Task: estimate the r2SCAN meta-GGA result for La2C2Se (C2/c).
Answer: formation energy -1.15 eV atom⁻¹

Q: What does r2SCAN meta-GGA give for Sc2AuZn (No. 123)?
A: The formation energy is -0.65 eV atom⁻¹.

Q: What does r²SCANh give for scheelite strontium tungstate (No. 88)?
A: The formation energy is -2.87 eV atom⁻¹.
In experiments on it, the formation enthalpy is -1639 kJ/mol (298 K, Barin's thermochemical tables).

Task: estimate the r2SCAN meta-GGA result for FeCr8Mo7F48 (No. 148).
Answer: formation energy -2.86 eV atom⁻¹

Task: estimate the r2SCAN meta-GGA result for Co2Al9 (No. 14).
Answer: formation energy -0.28 eV atom⁻¹
Experiment gives it a formation enthalpy of -330 kJ/mol, or -0.31 eV/atom.

Q: What does r²SCAN+rVV10 give for CsEuAsSe3 (No. 14)?
A: The formation energy is -1.28 eV atom⁻¹.

Q: What does r2SCAN meta-GGA give for VNi4Ge (C2/m)?
A: The formation energy is -0.23 eV atom⁻¹.

Q: What does r2SCAN meta-GGA give for ZrNiSb (No. 62)?
A: The formation energy is -0.69 eV atom⁻¹.